Computed values

According to r2SCANh, SnTe8Se7O32 (P1) has an average volume per atom of 16.0 Å3/atom. At the r2SCAN+rVV10 level, Zr2MoPd (P4/mmm) shows an average volume per atom of 18.3 Å3/atom. According to r2SCAN, rhombohedral scandium tantalum carbide Sc2Ta2C3 (R-3m) has an average volume per atom of 13.5 Å3/atom. At the r2SCAN level, tetragonal yttrium cadmium germanide Y2CdGe2 (P4/mbm) shows an average volume per atom of 22.4 Å3/atom. According to r2SCANh, Mg2SnSi(SO4)6 (R3) has an average volume per atom of 12.3 Å3/atom. According to optB86b-vdW, trigonal HgSb4Te7 (P-3m1) has an average volume per atom of 31.7 Å3/atom. At the r2SCAN level, orthorhombic niobium ruthenium silicide Nb2Ru5Si3 (Cmc2_1) shows an average volume per atom of 14.2 Å3/atom. According to r2SCAN, orthorhombic strontium tetraborate (Pmn2_1) has an average volume per atom of 8.4 Å3/atom. As measured, it has a volume of 8.37 Å³/atom (diffraction).